First-principles data

Compound	Space group	lab value	Method	Lattice constant a [Å]	Lattice constant b [Å]	Lattice constant c [Å]
CsLu7S11 (cesium lutetium sulfide)	Cmce	a = 15.228, b = 13.357, c = 18.777 Å (293 K, diffraction, on the paper's own axes)	PBE+D3	15.107	13.269	18.653